Computed values

osbornite (TiN) by OFR2 -> volume 9 Å³/atom; vs experimental value: volume = 9.51 Å³/atom (diffraction)